First-principles data

According to PBE, AlCu (P4/mmm) has a calculated band-gap energy of 0.00 eV. Experiment gives AlCu (C2/m) a band gap of 0 eV (metallic, no gap). At the PBEsol level, ScAlO3 (R3c) shows a calculated band-gap energy of 4.75 eV. At the PBEsol level, monoclinic CoPdNi2Ge4 (Pm) (ε = +1.5% along [100], all other strain components zero) shows a calculated band-gap energy of 0.00 eV. At the PBEsol level, GeSi7 (Amm2) shows a calculated band-gap energy of 0.38 eV. At the PBE+D3 level, tetragonal Cu2InAlS4 (I-4) (keeping the Cu2InAlSe4 lattice) (remark: doubtful: the gap is so narrow that the bands may be crossed or inverted) shows a calculated band-gap energy of 0.04 eV. At the r²SCANh level, Bi5AsSe3Te3 (P3m1) (remark: doubtful: the step to a band edge, which was taken from another method's bands, may not hold here) shows a calculated band-gap energy of 0.65 eV. At the HSE06 level, rhombohedral Hf2ZrSnS8 (R3m) shows a calculated band-gap energy of 0.00 eV. According to PBE0@PBE, hexagonal ordered Cd0.5Zn0.5S (P63mc) has a calculated band-gap energy of 3.17 eV. According to RPBE, tetragonal La3TiAl2O9 (P4/mmm) has a calculated band-gap energy of 0.00 eV. At the PBE+D3(BJ) level, hexagonal Mo3ReS6Se2 (P-6m2) (uniaxial [1-100] strain of +0.5%) shows a calculated band-gap energy of 0.00 eV. According to HSE03, cubic KLaHfTiO6 (F-43m) (under an applied pressure of 4 GPa) has a calculated band-gap energy of 3.64 eV. At the HSE06@PBE level, trigonal HfSnSSe3 (P3m1) shows a calculated band-gap energy of 1.20 eV. At the HSE06@PBE level, a nanosheet of GeAsSe (uniaxial strain of +2% in the sheet plane, transverse to the shortest primitive vector, no Poisson relaxation) shows a calculated band-gap energy of 2.44 eV. According to HSE06, trigonal Pb2SeCTe5 (P3m1) (under an applied pressure of 2 GPa) has a calculated band-gap energy of 0.00 eV. At the HSE06@PBE level, trigonal ordered Ga0.5Al0.5N (P3m1) ((0001) plane strained biaxially by +1%) (remark: doubtful: the step to a band edge, which was taken from another method's bands, may not hold here) shows a calculated band-gap energy of 4.10 eV. According to PBEsol, tetragonal LiHg3Ga3Bi (P4mm) has a calculated band-gap energy of 0.00 eV. According to r²SCAN, VPO5 (P4/n) has a calculated band-gap energy of 2.40 eV. At the HSE06 level, trigonal ZrSn2S4Se2 (P3m1) shows a calculated band-gap energy of 1.21 eV. According to HSE06@PBE, monoclinic ordered Ga0.25Al0.75N (Cm) ((001) plane strained biaxially by -1.5%) has a calculated band-gap energy of 5.00 eV. Measurements on Ga0.25Al0.75N (alloy, wurtzite, P63mc) find a band gap of 5.25 eV (film, 300 K, deep-UV photoluminescence). At the PBE level, GaAl3PAs3 (Cm) (+0.8% uniaxial strain along [010]) shows a calculated band-gap energy of 1.36 eV. According to PBEsol, monoclinic Pt4S3Se3Te2 (Pm) (uniaxial [010] strain of +0.8%) has a calculated band-gap energy of 0.00 eV. According to optB88-vdW, monoclinic HfPtSe4 (P2/m) ((100) plane strained biaxially by -3%) has a calculated band-gap energy of 0.00 eV. At the HSE06@PBE level, a nanosheet of BiSbTe3 (under an in-plane biaxial strain of +1%) shows a calculated band-gap energy of 1.14 eV. At the PBE level, cubic boron antimonide (Pm-3m) shows a calculated band-gap energy of 0.00 eV.